With HISS, we obtain for At₂Cl in C2, monoclinic a calculated band gap of 1.9 eV.

With r²SCAN+rVV10, we obtain for oxalic acid in P2₁/c, monoclinic (at a pressure of 1 GPa) a calculated band gap of 3.6 eV.

Measurements on BiCuOS (P4/nmm) find a band gap of 1.07 eV (approximate). With MS-B86bl, we obtain for bismuth copper oxysulfide in P4/nmm, tetragonal a calculated band gap of 0.6 eV.

Calculations on Fe₂GaNi₂ in R3̄m, rhombohedral (at the lattice parameters of Fe₂Ni₂Al) with HSE12s yield a calculated band gap of 0.0 eV.

Calculations on Hg₂LaMg₂ in Fmmm, orthorhombic with HSE06 hybrid DFT yield a calculated band gap of 0.0 eV.

With HSE06 hybrid DFT, we obtain for LuNaO₂ in P6₃/mmc, hexagonal (at a pressure of 6 GPa) a calculated band gap of 5.6 eV.

Calculations on Cd3ZnSeTe3 in R3m (-2.25% biaxial strain in the (10-10) plane) with DFT (PBEsol) yield a calculated band gap of 0.3 eV.

As measured, BiCuO8W2 (P1) has a band gap of 1.8 eV (powder, UV-visible absorption). With DFT (PBEsol), we obtain for BiCuO₈W₂ in P1, triclinic a calculated band gap of 1.2 eV.

With HSE06 hybrid DFT, we obtain for GaInSb₃Tl in Cc, monoclinic a calculated band gap of 0.0 eV.

Calculations on CSiTi₂ in P4/mmm, tetragonal (uniaxial strain ∥ [100]: +1%, transverse dimensions constant) with HSE06 hybrid DFT yield a calculated band gap of 0.0 eV.

Calculations on Bi₂O₇Te₂ in C2/m, monoclinic with HSE06 hybrid DFT yield a calculated band gap of 3.6 eV.

Calculations on ordered Cd₀.₂₅Hg₀.₂₅Zn₀.₅S in Cm, monoclinic (ε_[010] = +1.5%, uniaxial) with evGW0@r²SCAN yield a calculated band gap of 2.2 eV.

With DSH, we obtain for ordered Hg₀.₂₅Zn₀.₇₅Te₀.₇₅S₀.₂₅ in Cm, monoclinic a calculated band gap of 1.4 eV.

With r²SCAN+SOC, we obtain for BaIn₃Zn in I4mm, tetragonal a calculated band gap of 0.0 eV.

With LC-ωPBE, we obtain for RbScGeBr3Cl3 in P1 a calculated band gap of 9.2 eV.

Experiment gives unstrained ZnSnP2 (I-42d) a band gap of 1.66 eV. Calculations on zinc tin phosphide in P4̄m2, tetragonal (under biaxial strain of +0.8% in the (001) plane) with DFT (PBEsol) yield a calculated band gap of 0.5 eV.

Calculations on spinel cadmium indate in Fd3̄m, cubic (under biaxial strain of -2% in the (110) plane) with PBEsol+D3(BJ) yield a calculated band gap of 1.0 eV.

Calculations on GeIr₂Pb in P6̄m2, hexagonal with HISS yield a calculated band gap of 0.0 eV.

In experiments on unstrained VSi2 (P6222), the band gap is 0 eV (a metal, no gap). With HSE06 hybrid DFT, we obtain for vanadium disilicide in Fddd, orthorhombic (under biaxial strain of -0.5% in the (100) plane) a calculated band gap of 0.0 eV.

With HSE06 hybrid DFT, we obtain for Mg6TeS5 in Cm a calculated band gap of 3.6 eV.

With HSE06 hybrid DFT, we obtain for InRh₂Sc in Fm3̄m, cubic a calculated band gap of 0.0 eV.

As measured, unstrained InSb (zincblende, F-43m) has a band gap of 0.17 eV (300 K). With B3PW91, we obtain for wurtzite InSb in P63mc (-4.5% biaxial strain in the (0001) plane) (remark: doubtful: the run may have ended in a false, metastable or unconverged electronic or spin state) a calculated band gap of 0.0 eV.

In the lab, unstrained NiB (Cmcm) shows a band gap of 0 eV (metallic, no gap). Calculations on CrB-type nickel monoboride ([100], [010] shear strain component = +4.5%) with DFT (PBEsol) yield a calculated band gap of 0.0 eV.

As measured, MoP (P-6m2) has a band gap of 0 eV (a metal, no gap). Calculations on molybdenum phosphide in I4₁md, tetragonal with PBEsol+DMFT yield a calculated band gap of 0.0 eV.